First-principles data

When Ti2VO4 [Imma] is calculated with DFT-r2SCAN, the volume is 11 Å³/atom.
When Cu3TaS4 [I-42m] is calculated with DFT-HSE06, the volume is 19 Å³/atom.
When Ni5Cu6Ga [P63] is calculated with DFT-r2SCAN, the volume is 11 Å³/atom.
When Hf3Pr7H3Se15 [No. 176] is calculated with DFT-r2SCAN, the volume is 23 Å³/atom.
We ran r2SCAN+rVV10 on AlGaBe2SbAsTe2 [No. 160] and found that its volume is 24 Å³/atom.
We ran DFT-r2SCAN on L21 SnPt2Sc and found that its volume is 18 Å³/atom. When it is measured, the volume is 17.28 Å³/atom (diffraction).
When Al3LiNaK5Ge2O12 [No. 1] is calculated with DFT-r2SCAN, the volume is 14 Å³/atom.
We ran DFT-r2SCAN on Zn3Ca2BaTe2O12 [No. 142] and found that its volume is 13 Å³/atom.
We ran DFT-HSE06 on Zn4MgO5 [No. 82] and found that its volume is 12 Å³/atom.
When HgAu2 [No. 63] is calculated with r2SCAN+D4, the volume is 20 Å³/atom.
We ran DFT-r2SCAN on Co3MnTi2 [No. 166] and found that its volume is 13 Å³/atom.
We ran DFT-r2SCAN on Ba3Ga2O6 [I4/mmm] and found that its volume is 15 Å³/atom.